H3PO4 (phosphoric acid) (Cm, no. 8) (under an applied pressure of 2 GPa) was studied in HSE06+D3, where its cell length a equals 5.607 angstrom, its unit-cell edge length b equals 6.267 angstrom, its cell length c equals 4.475 angstrom, its density ρ equals 2.372 g/cm^3, its ⟨dNN⟩ equals 1.105 angstrom and its d_min(H–first shell) equals 0.972 angstrom. In experiments on H3PO4 (phase not stated) at ambient pressure, the density is 2.021 g/cm³ (195 K, gas volumetry).
Within PBEsol, Zn4Cu3 (I4/mmm, no. 139) is found to have a cell length a of 2.993 angstrom, a cell length c of 19.66 angstrom, a density ρ of 8.528 g/cm^3 and a ⟨dNN⟩ of 2.510 angstrom.
PdNiSn2 (P4mm, no. 99) (biaxial ε∥ = +3%, (001) plane) was studied in r2SCAN, where its cell length a equals 3.769 angstrom, its cell length c equals 5.286 angstrom, its density ρ equals 8.899 g/cm^3, its ⟨dNN⟩ equals 2.608 angstrom, its d_min(Ni–first shell) equals 2.632 angstrom and its maximum first-shell bond length around nickel equals 2.783 angstrom.
Within r²SCAN+D3(BJ), C4H6I2N2Zn (Cmcm, no. 63) (under an applied pressure of 1 GPa) is found to have a cell length a of 8.380 angstrom, a unit-cell edge length b of 10.71 angstrom, a cell length c of 10.35 angstrom, a density ρ of 2.870 g/cm^3, a ⟨dNN⟩ of 1.356 angstrom and a d_min(H–first shell) of 1.086 angstrom. Experiment gives C4H6I2N2Zn (Cmcm) a = 8.705, b = 11.391, c = 10.512 Å (220 K, diffraction, on the paper's own axes).
UNBr (uranium nitride bromide) (P4/nmm, no. 129) was studied in rVV10, where its cell length a equals 3.887 angstrom, its cell length c equals 8.444 angstrom, its density ρ equals 8.641 g/cm^3 and its ⟨dNN⟩ equals 2.603 angstrom. As measured, it has a = 3.944, c = 7.95 Å.
NiAl (nickel monoaluminide) (R-3m, no. 166) was studied in r2SCAN, where its cell length a equals 2.696 angstrom, its cell length c equals 11.62 angstrom, its density ρ equals 5.836 g/cm^3, its ⟨dNN⟩ equals 2.484 angstrom and its minimum nearest-neighbour distance for Ni equals 2.484 angstrom. When NiAl (Pm-3m) is measured, the density is 5.86 g/cm³.
Within HSE06, a sheet of GaB3N2P2 (-1% uniaxial strain in its plane, at right angles to a shortest lattice vector) is found to have a cell length a of 3.061 angstrom, a unit-cell edge length b of 5.197 angstrom, a ⟨dNN⟩ of 1.612 angstrom, a z_max − z_min of the atomic positions of 3.414 angstrom, a d_min(N–first shell) of 1.376 angstrom and a maximum first-shell bond length around nitrogen of 1.418 angstrom.
Within r2SCAN, La2IrO5 (I4/m, no. 87) (under an applied pressure of 2.5 GPa) is found to have a cell length a of 9.074 angstrom, a cell length c of 5.645 angstrom, a density ρ of 7.860 g/cm^3, a ⟨dNN⟩ of 2.095 angstrom, a d_min(Ir–first shell) of 1.927 angstrom and a maximum first-shell bond length around iridium of 1.927 angstrom.
Within HSE06, ordered Si0.5Ge0.4Sn0.1 (Imm2, no. 44) is found to have a cell length a of 3.981 angstrom, a unit-cell edge length b of 3.986 angstrom, a cell length c of 28.24 angstrom, a density ρ of 4.074 g/cm^3, a ⟨dNN⟩ of 2.421 angstrom and a d_min(Ge–first shell) of 2.415 angstrom.
Within HSE06, SrTa2O6 (strontium metatantalate) (P-31m, no. 162) is found to have a cell length a of 5.312 angstrom, a cell length c of 5.344 angstrom, a density ρ of 6.937 g/cm^3, a ⟨dNN⟩ of 2.050 angstrom, a d_min(O–first shell) of 1.985 angstrom and a maximum first-shell bond length around oxygen of 1.985 angstrom.
MgPb5O6 (P4mm, no. 99) (under an applied pressure of 3 GPa) was studied in r²SCAN+rVV10, where its cell length a equals 3.965 angstrom, its cell length c equals 13.15 angstrom, its density ρ equals 9.285 g/cm^3, its ⟨dNN⟩ equals 2.231 angstrom and its average nearest-neighbor distance at the 4-coordinate Pb site equals 2.310 angstrom.
Within HSE06, cubic perovskite strontium stannate is found to have a cell length a of 4.060 angstrom, a density ρ of 6.311 g/cm^3, a ⟨dNN⟩ of 2.198 angstrom, a d_min(Sr–first shell) of 2.871 angstrom and a maximum first-shell bond length around strontium of 2.871 angstrom. Experimentally, SrSnO3 (perovskite, Pnma) has a density of 6.434 g/cm³ (from unit-cell volume).
TiMnAs (P-62m, no. 189) (up-up-down spin configuration) was studied in PBEsol, where its cell length a equals 6.332 angstrom, its cell length c equals 3.489 angstrom, its density ρ equals 7.310 g/cm^3 and its ⟨dNN⟩ equals 2.444 angstrom.
Within HSE06+D3, C8H6N2O2S4 (P-1) is found to have a cell length a of 4.817 angstrom, a unit-cell edge length b of 5.550 angstrom, a cell length c of 10.78 angstrom, a density ρ of 1.719 g/cm^3, a ⟨dNN⟩ of 1.292 angstrom and a d_min(N–first shell) of 1.363 angstrom. When it is measured, a = 4.733, b = 5.627, c = 10.879 Å (single crystal, 298 K, single-crystal X-ray diffraction, on the paper's own axes).
Fe2YO (Imma, no. 74) was studied in PBEsol, where its cell length a equals 4.876 angstrom, its unit-cell edge length b equals 6.986 angstrom, its cell length c equals 6.524 angstrom, its density ρ equals 6.473 g/cm^3, its ⟨dNN⟩ equals 1.999 angstrom and its d_min(O–first shell) equals 1.751 angstrom.
Within HSE06+D3, orthorhombic SiS2 (Ibam) (-1% uniaxial strain along [001]) is found to have a cell length a of 5.555 angstrom, a unit-cell edge length b of 10.20 angstrom, a cell length c of 5.479 angstrom, a density ρ of 1.972 g/cm^3, a ⟨dNN⟩ of 2.122 angstrom and a d_min(S–first shell) of 2.122 angstrom. In experiments on SiS2 (Ibam), a = 5.564 Å (structure determination, on the paper's own axes). In experiments on unstrained SiS2 (Ibam), the density is 2020 kg/m³ (298 K).
Ga2AlBP3Sb (P3m1, no. 156) was studied in r2SCAN, where its cell length a equals 3.808 angstrom, its cell length c equals 12.77 angstrom, its density ρ equals 4.059 g/cm^3, its ⟨dNN⟩ equals 2.315 angstrom, its d_min(Sb–first shell) equals 2.301 angstrom and its maximum first-shell bond length around antimony equals 2.513 angstrom.
Within r2SCAN, SnCdTeSe (P4/mmm, no. 123) (under an applied pressure of 1 GPa) is found to have a cell length a of 4.289 angstrom, a cell length c of 5.898 angstrom, a density ρ of 6.701 g/cm^3, a ⟨dNN⟩ of 2.949 angstrom, a d_min(Cd–first shell) of 2.949 angstrom and a maximum first-shell bond length around cadmium of 3.033 angstrom.
Within r2SCAN, Ba2AlGaSn2H2 (P3m1) (+0.75% uniaxial strain along [0001]) is found to have a cell length a of 4.573 angstrom, a cell length c of 21.62 angstrom, a density ρ of 5.179 g/cm^3, a ⟨dNN⟩ of 2.215 angstrom, a d_min(Sn–first shell) of 2.705 angstrom and a maximum first-shell bond length around tin of 2.725 angstrom.
Within r2SCAN, Ge7S2SeTe4 (R3m, no. 160) (biaxial ε∥ = -0.8%, (0001) plane) is found to have a cell length a of 4.005 angstrom, a cell length c of 75.96 angstrom, a density ρ of 5.486 g/cm^3, a ⟨dNN⟩ of 2.693 angstrom, a d_min(Ge–first shell) of 2.563 angstrom and a maximum first-shell bond length around germanium of 3.291 angstrom.
Within HSE06, Zr4Rh4SbAs3 (P-43m, no. 215) is found to have a cell length a of 6.103 angstrom, a density ρ of 8.203 g/cm^3, a ⟨dNN⟩ of 2.632 angstrom, a d_min(Sb–first shell) of 2.675 angstrom and a maximum first-shell bond length around antimony of 2.675 angstrom.
Within r2SCAN, Ta5Ga6 (Cmmm) (at 10 GPa) is found to have a cell length a of 4.350 angstrom, a unit-cell edge length b of 27.52 angstrom, a cell length c of 2.816 angstrom, a density ρ of 13.04 g/cm^3, a ⟨dNN⟩ of 2.581 angstrom and a d_min(Ga–first shell) of 2.373 angstrom.
Ca4Sn2S3O5 (Pm, no. 6) (biaxial ε∥ = -1%, (001) plane) was studied in HSE06, where its cell length a equals 6.590 angstrom, its unit-cell edge length b equals 3.432 angstrom, its cell length c equals 10.98 angstrom, its density ρ equals 3.949 g/cm^3, its ⟨dNN⟩ equals 2.256 angstrom and its d_min(Ca–first shell) equals 2.240 angstrom.
NaNCO (R3m, no. 160) (under an applied pressure of 4 GPa) was studied in PBEsol, where its cell length a equals 3.397 angstrom, its cell length c equals 15.07 angstrom, its density ρ equals 2.150 g/cm^3, its ⟨dNN⟩ equals 1.488 angstrom, its d_min(C–first shell) equals 1.187 angstrom and its maximum first-shell bond length around carbon equals 1.226 angstrom. Experimentally, NaNCO (F5_1 type, R3m) at ambient pressure has a density of 1.937 g/cm³. Experimentally, NaNCO (R3m) at ambient pressure has a = 3.576, c = 15.1 Å.
As4SnS8 (F-43m, no. 216) (under an applied pressure of 4.5 GPa) was studied in r2SCAN, where its cell length a equals 10.42 angstrom, its density ρ equals 3.963 g/cm^3, its ⟨dNN⟩ equals 2.401 angstrom and its average nearest-neighbor distance at the 4-coordinate Sn site equals 2.360 angstrom.
B11 TiAu (P4/nmm) (+1% biaxial strain in the (001) plane) was studied in r2SCAN, where its cell length a equals 3.361 angstrom, its cell length c equals 6.019 angstrom, its density ρ equals 11.96 g/cm^3, its ⟨dNN⟩ equals 2.732 angstrom, its d_min(Ti–first shell) equals 2.732 angstrom and its maximum first-shell bond length around titanium equals 3.361 angstrom. As measured, unstrained TiAu (TiCu type (B11), P4/nmm) has a = 3.33 Å (room-temperature phase).
Within HSE06, beta-molybdenum disilicide (P6222, no. 180) is found to have a cell length a of 4.570 angstrom, a cell length c of 6.552 angstrom, a density ρ of 6.396 g/cm^3, a ⟨dNN⟩ of 2.546 angstrom, a d_min(Si–first shell) of 2.540 angstrom and a maximum first-shell bond length around silicon of 2.661 angstrom. As measured, it has a = 4.642 Å (CrSi2 type (C40), high-temperature) and a density of 6.32 g/cm³ (β, CrSi2 type).
Within r2SCAN, LaAuCuGa2 (P4/nmm, no. 129) (biaxial ε∥ = +0.5%, (001) plane) is found to have a cell length a of 4.377 angstrom, a cell length c of 10.20 angstrom, a density ρ of 9.163 g/cm^3, a ⟨dNN⟩ of 2.651 angstrom, a d_min(Cu–first shell) of 2.409 angstrom and a maximum first-shell bond length around copper of 2.501 angstrom.
Within r2SCAN, TiCr2 (Fd-3m, no. 227) (-1.2% [111] uniaxial strain) is found to have a cell length a of 6.799 angstrom, a density ρ of 6.419 g/cm^3, a ⟨dNN⟩ of 2.527 angstrom, a d_min(Cr–first shell) of 2.391 angstrom, a maximum first-shell bond length around chromium of 2.417 angstrom and a mean lateral strain ε_lat of 0.405 %. Experiment gives unstrained TiCr2 (α, C15, MgCu2 type, Fd-3m) a = 6.957 Å.
HgBrI (Cmc21, no. 36) was studied in HSE06+D3, where its cell length a equals 4.843 angstrom, its unit-cell edge length b equals 7.353 angstrom, its cell length c equals 13.38 angstrom, its density ρ equals 5.679 g/cm^3, its ⟨dNN⟩ equals 2.517 angstrom and its d_min(I–first shell) equals 2.617 angstrom.
Within r2SCAN, BaMg2AgSi (I4mm, no. 107) (biaxial ε∥ = +2%, (001) plane) is found to have a cell length a of 4.668 angstrom, a cell length c of 11.77 angstrom, a density ρ of 4.167 g/cm^3, a ⟨dNN⟩ of 2.876 angstrom, a d_min(Mg–first shell) of 2.788 angstrom and a maximum first-shell bond length around magnesium of 2.904 angstrom.
PrCoSi (P4/nmm, no. 129) was studied in PBEsol, where its cell length a equals 3.936 angstrom, its cell length c equals 6.761 angstrom, its density ρ equals 7.227 g/cm^3 and its ⟨dNN⟩ equals 2.522 angstrom. In the lab, it shows a = 4.035, c = 6.934 Å (PbFCl type).